Calculated properties

Compound & Space group & System & Functional & Remark & Result & measured \\
\hline
half-Heusler HfIrAs & - & - & WC & - & formation energy -0.88 eV/atom & - \\
MgY$_{3}$N & No. 47 & - & DFT (r2SCAN) & - & formation energy -0.78 eV/atom & - \\
CsMgAgS$_{2}$ & No. 67 & - & HISS+SOC & - & bulk modulus 21 GPa & - \\
ZrSnTe4 & P3m1 & - & vdW-DF3-opt1 & - & density of states within about 0.2 eV of the Fermi level 0.422 states/eV per atom & - \\
Zr2P2TeSe & Imm2 & - & PET-OMat-S (machine-learned potential) & - & bulk modulus 89 GPa & - \\
CaMgPtGe$_{2}$ & No. 119 & - & PET-OMat-S (machine-learned potential) & - & volume 19.9 Å³/atom & - \\
Hf$_{2}$WSn$_{3}$ & No. 166 & - & DFT (r2SCAN) & without LO-TO splitting & highest zone-center phonon frequency 298 cm-1 & - \\
Zr$_{4}$IrGa & No. 97 & - & hybrid DFT (HSE06) & - & volume 19.9 Å³/atom & - \\
BiGeTe2 & R-3m & - & MACE-MPA-0 (machine-learned potential) & - & bulk modulus 44 GPa & - \\
AlB$_{2}$As$_{3}$ & No. 119 & P = 10 GPa & DFT (r2SCAN) & - & change in volume -7.412 % & - \\
ScTiB4 & P6/mmm & 2 + 2 superlattice & DFT (PBEsol) & - & density of states within about 0.4 eV of the Fermi level 0.230 states/eV per atom & - \\
CaFeOS & P21 & +2.4% biaxial strain in the (100) plane, other dimensions held & hybrid DFT (HSE06) & - & calculated band gap 2.87 eV & unstrained CaFeOS (polar hexagonal layered, CaZnOS type, P63mc): band gap = 1.43 eV (powder, diffuse reflectance UV-visible spectroscopy) \\
Ag$_{2}$Bi$_{2}$SeTe$_{3}$ & No. 12 & - & MACE-MPA-0 (machine-learned potential) & - & volume 29.3 Å³/atom & - \\
MgO (magnesium oxide) & No. 160 & - & DFT (PBEsol) & without LO-TO splitting & highest zone-center phonon frequency 648 cm-1 & MgO (rocksalt, Fm-3m): highest zone-centre phonon = 401 cm⁻¹ (powder, IR absorption) \\
B11 TiAu & No. 129 & - & DFT-LDA & - & formation energy -0.50 eV/atom & - \\
RuPdGe$_{2}$ & No. 123 & - & DFT (PBEsol) & - & elastic constant C13 160.8 GPa; elastic constant C33 204.9 GPa; elastic constant C44 38.84 GPa; Drude plasma energy (mean over directions) 5.474 eV; Drude plasma energy (in the basal plane) 5.457 eV; Drude plasma energy (along c) 5.508 eV & - \\
MgNb2Ni3 & P4/mmm & - & r2SCAN+rVV10 & - & density of states within about 0.2 eV of the Fermi level 0.671 states/eV per atom & - \\
CdY$_{4}$Zn$_{2}$Al & No. 166 & - & PET-OMAD-S (machine-learned potential) & - & bulk modulus 59 GPa & - \\
RuRhPbO6 & P312 & at 8 GPa & hybrid DFT (HSE06) & - & largest spin moment on one atom 1.739 μB & - \\
Al$_{4}$GaPAs$_{4}$ & No. 160 & - & DFT (r2SCAN) & - & bulk modulus 78 GPa & - \\
CsPbBr$_{3}$ (cesium lead bromide) & No. 140 & (110) plane strained biaxially by +1.6% & DFT (r2SCAN) & - & mean electronic relative permittivity 3.953; long-wavelength refractive index (mean over directions) 1.988 & - \\
BSbO$_{4}$ & No. 216 & - & MS0 & doubtful & hole mass (harmonic mean over directions) 2.479 m_e & - \\
Ge$_{2}$ZrTiO$_{8}$ & No. 44 & at the lattice parameters of Hf$_{2}$ZrTiO$_{8}$ & hybrid DFT (HSE06) & - & mean distance to the nearest neighbour 1.971 Å; mean distance from the Ge site to its 6 nearest neighbours 2.011 Å & - \\
TaTe$_{4}$ (tantalum tetratelluride) & No. 124 & [001] axis strained uniaxially by +1.6% & optB88-vdW & - & energy relative to the unstrained cell 2.367 meV/atom; uniaxial stress, positive in tension 1.510 GPa & - \\
KLiZnS$_{2}$ & No. 119 & - & PET-MAD-S 1.6 (machine-learned potential) & - & volume 20.5 Å³/atom & - \\
ZnAg3Zr4Bi4 & I4mm & - & DFT-LDA & doubtful: it includes the strain energy of another functional's geometry & formation energy -0.20 eV/atom & - \\
Sr$_{6}$Ir$_{3}$Zn$_{2}$Cd & No. 8 & - & DFT (r2SCAN) & - & transverse speed of sound in a polycrystal 1.307 km/s; elastic Debye temperature 135.0 K & - \\
Al$_{6}$PAs$_{2}$Sb$_{3}$ & No. 156 & (0001) plane strained biaxially by +0.75% & DFT (PBEsol) & - & energy relative to the unstrained cell 1.160 meV/atom; mean in-plane stress, positive in tension 0.991 GPa & - \\
Na$_{2}$YBiTe$_{3}$Se & No. 6 & (010) plane strained biaxially by -2% & DFT (r2SCAN) & - & lattice constant a 7.496 Å; lattice constant b 4.415 Å; lattice constant c 7.680 Å; density 5.562 g/cm³; mean distance to the nearest neighbour 3.006 Å; shortest distance from Bi to its first shell of neighbours 3.025 Å & - \\
rock salt scandium monoselenide & No. 225 & (001) in-plane biaxial strain of +2%, no out-of-plane cell relaxation & WC & - & density of states within about 0.2 eV of the Fermi level 0.674 states/eV per atom; mean Fermi velocity 6.026 10⁵ m/s & - \\
Rb$_{2}$SrO$_{2}$ & No. 164 & - & hybrid DFT (HSE06) & - & calculated smallest direct gap 0.962 eV & - \\
Bi$_{2}$Se$_{3}$ (bismuth selenide) & No. 11 & (100) plane strained biaxially by -3% & DFT (r2SCAN) & - & static dielectric constant 46.9 & unstrained Bi2Se3 (R-3m): static permittivity = 96 (in the basal plane, 298 K, free-carrier (Drude) part separated, infrared reflectance oscillator fit) \\